Simulation summary

With r2SCAN, we obtain for Pt<sub>3</sub>Cu<sub>4</sub>Au (I4/mmm, #139) a cell volume per atom of 13.7 Å³ per atom.

Calculations on YbIrGe<sub>3</sub> (I4mm, #107) with r2SCAN yield a cell volume per atom of 19.1 Å³ per atom.

With r2SCAN, we obtain for Sc<sub>5</sub>Pt<sub>2</sub>Sb (I4/mcm, #140) a cell volume per atom of 21.1 Å³ per atom.

With r2SCAN, we obtain for Y<sub>4</sub>Rh<sub>3</sub>Ga (Pmm2, #25) a cell volume per atom of 21.8 Å³ per atom.

Calculations on PrIr4B4 (P42/n) with r2SCAN yield a cell volume per atom of 13.0 Å³ per atom.

Calculations on Hf<sub>2</sub>ON<sub>2</sub> (C2, #5) with r2SCAN yield a cell volume per atom of 12.6 Å³ per atom.

Calculations on KBaFeF<sub>6</sub> (P312, #149) with r2SCAN+U yield a cell volume per atom of 18.1 Å³ per atom.

Calculations on NaUP<sub>3</sub>O<sub>11</sub> (P2<sub>1</sub>/c, #14) with r2SCAN yield a cell volume per atom of 14.0 Å³ per atom.

Calculations on Sc<sub>2</sub>VPd<sub>9</sub> (P4/mmm, #123) with r2SCAN yield a cell volume per atom of 15.3 Å³ per atom.

Calculations on Pb5GeSe6 (C2/m) with r2SCAN+rVV10 yield a cell volume per atom of 27.8 Å³ per atom.

With r2SCAN, we obtain for Ni<sub>9</sub>Ga<sub>2</sub>Sb (P4/mmm, #123) a cell volume per atom of 11.6 Å³ per atom.

Calculations on NiCu<sub>6</sub>Au (P4/mmm, #123) with r2SCAN yield a cell volume per atom of 12.1 Å³ per atom.

With r2SCAN+rVV10, we obtain for Rb2SnBrCl5 (I4mm) a cell volume per atom of 28.9 Å³ per atom.

With r2SCAN, we obtain for PbBiCu4FeS6 (Pmc21) a cell volume per atom of 19.3 Å³ per atom. Experimentally, it has a volume of 19.46 Å³/atom (diffraction).

Calculations on CuPuF<sub>6</sub> (P-1, #2) with r2SCAN+U yield a cell volume per atom of 14.8 Å³ per atom.

With r2SCAN+U, we obtain for Sr16Mn8O29 (P1) a cell volume per atom of 13.8 Å³ per atom.

With r2SCAN, we obtain for BaPd3Sn2 (P6/mmm) a cell volume per atom of 22.6 Å³ per atom.

Calculations on Y3Pd2PtSn3 (P-62m) with r2SCAN yield a cell volume per atom of 21.7 Å³ per atom.

Calculations on YRh<sub>4</sub>Si<sub>2</sub> (Pnma, #62) with r2SCAN yield a cell volume per atom of 14.8 Å³ per atom.

With r2SCAN, we obtain for Au<sub>13</sub>Si<sub>2</sub> (P-1, #2) a cell volume per atom of 18.1 Å³ per atom.

Calculations on Mn<sub>2</sub>FeAlO<sub>6</sub> (P1, #1) with r2SCAN+U yield a cell volume per atom of 9.8 Å³ per atom.

With r2SCAN, we obtain for ScMn2 (Cmcm) a cell volume per atom of 16.7 Å³ per atom.

With r2SCAN, we obtain for Pd<sub>8</sub>Sn (I4/mmm, #139) a cell volume per atom of 15.4 Å³ per atom.

With r2SCAN+U, we obtain for Ba<sub>2</sub>Cu<sub>2</sub>FeO<sub>6</sub> (C2/m, #12) a cell volume per atom of 13.9 Å³ per atom.